## Mo2Ta2KSi8N16 (space group Cmcm)
r²SCAN results
calculated E_g: 0.00 eV

## sodium metasilicate (Na2SiO3) (space group P63mc)
r²SCAN results
calculated E_g: 3.82 eV

## CdMgSr2Sb2Te (space group R3m)
G0W0 with spin-orbit coupling results
calculated E_g: 1.47 eV

## In31CmO48 (space group R-3)
r²SCAN results
calculated E_g: 0.52 eV

## LiAl2SbTe2 (space group I-4m2)
HSE06+D3 results
calculated E_g: 2.05 eV

## Ti8La7Sb8AsO48 (space group P3)
HSE06 results
calculated E_g: 3.80 eV

## STO (SrTiO3) (space group C2/m)
r²SCANh results
calculated E_g: 3.03 eV
experiment: SrTiO3 (Pm-3m): band gap 3.2 eV (powder, photoelectrochemical photocurrent spectrum)

## NbRuNa2O6 (space group I212121)
r²SCAN results
calculated E_g: 0.82 eV

## AgY3O6 (space group P-1)
HSE06 results
calculated E_g: 2.46 eV

## Au3Cu2Ba (space group P6/mmm)
r²SCAN results
calculated E_g: 0.00 eV

## MnScP (space group Cmcm)
r²SCAN results
calculated E_g: 0.00 eV

## Ca2SbN3 (space group C2/m)
DD-r²SCANH with spin-orbit coupling results
calculated E_g: 2.66 eV

## gallium arsenide (GaAs) (space group P42/mnm)
HSE06 results
calculated E_g: 1.31 eV
experiment: GaAs (phase not stated): band gap 1.42 eV (298 K, direct, intrinsic)

## rhombohedral GeSe (space group R3m)
HSE06 results
calculated E_g: 0.65 eV
experiment: GeSe (Pnma): band gap 1.0 eV (single crystal, optical absorption)

## La2Te2S (space group Cmc21)
r²SCANh results
calculated E_g: 2.07 eV

## ThLi2I6 (space group P-31c)
HSE06 results
calculated E_g: 3.82 eV